Simulation summary

According to r²SCAN, Ti4CoCu8Al3 (P4/mmm) (+1.6% biaxial strain in the (001) plane) (remark: doubtful) has an energy relative to the unstrained cell of 2.624 meV/atom and a mean in-plane stress, positive in tension of 1.876 GPa.

According to r²SCAN, CrCs2Br6 (Fm-3m, No. 225) (uniaxial [110] strain of +3%, laterally clamped) has a mean distance to the nearest neighbour of 2.790 Å, a shortest distance from Cr to its first shell of neighbours of 2.500 Å and a longest distance from Cr to its first shell of neighbours of 2.505 Å.

At the GGA-PBEsol level, ZnPd3 (Imm2, No. 44) shows a volume of 14.2 Å³/atom.

At the HSE level, AlMn (Pm-3m, No. 221) (uniaxially strained by +1.5% along [111]) shows a net magnetic moment of 1.65 μB/atom.

According to PET-MAD-S 1.6 (machine-learned potential), Ga3PdRh2La2 (Amm2, No. 38) has a shear modulus (Hill average) of 20.54 GPa, a Young's modulus (Hill average) of 57.04 GPa, a Poisson's ratio (Hill average) of 0.388, a longitudinal speed of sound in a polycrystal of 3.726 km/s, a transverse speed of sound in a polycrystal of 1.592 km/s and an elastic Debye temperature of 195.8 K.

In experiments on SnTe (rock-salt, Fm-3m), the band gap is 0.3 eV (0 K, direct). At the MS2 level, SnTe (P63/mmc, No. 194) (hexagonal wurtzite as starting point) shows a calculated smallest direct gap of 0.390 eV.

At the r²SCAN level, TiSi (P213, No. 198) (fixed MnSi cell) shows a mean distance to the nearest neighbour of 2.402 Å and a mean distance from the Ti site to its 13 nearest neighbours of 2.609 Å.

In the lab, unstrained Co2MnGa (L21 full Heusler (Cu2MnAl type), Fm-3m) shows a saturation moment per atom of 1.012 μB (magnetometry). At the r²SCAN level, Heusler Co2MnGa (Fm-3m) (+3.6% biaxial strain in the (001) plane, other dimensions held) shows a net magnetic moment of 1.16 μB/atom.

At the LDA level, AgPd3Sc2 (P4mm, No. 99) ((001) plane strained biaxially by +2%, remaining dimensions unchanged) shows a density of states within about 0.2 eV of the Fermi level of 0.595 states/eV per atom.

At the GGA-PBEsol level, CoIr2W (Cmcm, No. 63) shows a density of states within about 0.2 eV of the Fermi level of 0.826 states/eV per atom.

At the PET-MAD-S 1.6 (machine-learned potential) level, Nb2SeS (Cm) (-2% biaxial strain in the (001) plane) shows a volume of 16.5 Å³/atom.

At the GGA-PBEsol level, In2Al2NAs3 (Cmmm) shows a density of states within about 0.2 eV of the Fermi level of 0.340 states/eV per atom.

According to GGA-PBEsol, cubic Laves phase Co2Y (Fd-3m, No. 227) ((111) plane strained biaxially by +1.6%, remaining dimensions unchanged) has a mean distance to the nearest neighbour of 2.644 Å, a shortest distance from Co to its first shell of neighbours of 2.503 Å and a longest distance from Co to its first shell of neighbours of 2.530 Å.

At the HSE level, Ca2Au3As4 (P4mm) shows a calculated band gap of 0.00 eV.

According to SevenNet-0 (machine-learned potential), Zn7Pt (Fm-3m, No. 225) has an elastic constant C11 of 120.8 GPa, an elastic constant C12 of 94.25 GPa and an elastic constant C44 of -4.07 GPa.

At the HSE level, FeRb2F5 (P4/mmm, No. 123) (uniaxially strained by +1.5% along [001]) shows a lattice constant a of 6.281 Å, a lattice constant c of 4.025 Å, a density of 3.365 g/cm³, a mean distance to the nearest neighbour of 2.199 Å, a shortest distance from F to its first shell of neighbours of 1.911 Å and a longest distance from F to its first shell of neighbours of 2.013 Å.